Calculated properties

C38-type MnAlGe, +1% biaxial strain parallel to (110) by HSE12 → magnetization M 1.26 μB/atom; vs experiment: unstrained MnAlGe (Cu2Sb type, P4/nmm): saturation moment per atom 0.567 μB (spontaneous moment)
monoclinic CrRh$_{2}$ (space group C2/m) by LDA → magnetization M 0.00 μB/atom
YbCo2 (space group Fd-3m), +3% biaxial strain in the (001) plane by r²SCAN → magnetization M 0.99 μB/atom
FePd2Pt (space group Fmmm) by optB86b-vdW → magnetization M 1.02 μB/atom
monoclinic CuBi$_{2}$VO$_{6}$ (space group C2/m), same cell size and shape as CuBi$_{2}$MnO$_{6}$ by PBEsol → magnetization M 0.00 μB/atom
L12 Co$_{3}$Pt by HSE06 (remark: doubtful: the cell isn't fully relaxed) → magnetization M 1.60 μB/atom
cubic CoIn (space group Pm-3m), same cell size and shape as RhIn by LDA → magnetization M 0.18 μB/atom
hexagonal PuCl$_{3}$ (space group P6$_{3}$/m), +3% biaxial strain parallel to (0001) by PBEsol+SOC → magnetization M 1.17 μB/atom
hexagonal MnGa$_{2}$Sn$_{6}$ (space group P-62m) by PBEsol (remark: not the ground state) → magnetization M 0.25 μB/atom
hexagonal ordered VSe$_{1.5}$Te$_{0.5}$ (space group P-6m2) by rVV10 → magnetization M 0.32 μB/atom
orthorhombic Mn$_{2}$RhB$_{2}$ (space group Cmmm), under +4.5% shear between [010] and [001] by HSE06 → magnetization M 1.57 μB/atom
RuBr3 (space group C2/m) by LDA → magnetization M 0.25 μB/atom
YNiSi (space group P-6m2), on the lattice of YAuSi by AM05 → magnetization M 0.00 μB/atom
monoclinic VSeCl (space group P2$_{1}$/m) by HSE06+D3(BJ) (remark: doubtful: the cell isn't fully relaxed) → magnetization M 0.67 μB/atom
monoclinic Ti$_{3}$VCr$_{2}$N$_{6}$ (space group C2/m) by HSE06 → magnetization M 0.58 μB/atom
tetragonal CaMo$_{2}$O$_{4}$ (space group I4$_{1}$/amd), uniaxial strain ∥ [100]: +2.4% by AM05 → magnetization M 0.00 μB/atom
trigonal CrGa$_{2}$Te$_{4}$ (space group P-3m1) by r²SCAN → magnetization M 0.54 μB/atom
monoclinic Mn$_{3}$ZnS$_{2}$Te$_{2}$ (space group Pm), under +2.4% shear between [001] and [010] by HSE06 → magnetization M 0.00 μB/atom
BaSrMnWO6 (space group No. 216) by HSE06 → magnetization M 0.50 μB/atom
cubic Co$_{2}$FeAl (space group Fm-3m), uniaxial [001] strain of -3.6%, laterally clamped by PBEsol+SOC → magnetization M 1.22 μB/atom; vs experiment: unstrained Co2FeAl (Fm-3m): saturation moment per atom 1.317 μB
CoIrPt8 (space group P4/m) by HSE06 → magnetization M 0.57 μB/atom
monoclinic MnNb$_{2}$O$_{6}$ (space group C2/m) by PBEsol+U → magnetization M 0.56 μB/atom
Ni2CuZn (space group C2/m) by HSE06 → magnetization M 0.36 μB/atom
hexagonal FeSi (space group P6/mmm) by TM → magnetization M 0.63 μB/atom; vs experiment: FeSi (phase not stated): saturation moment per atom 0.1 μB (5 K, disordered alloy, per Fe atom, magnetisation measurements)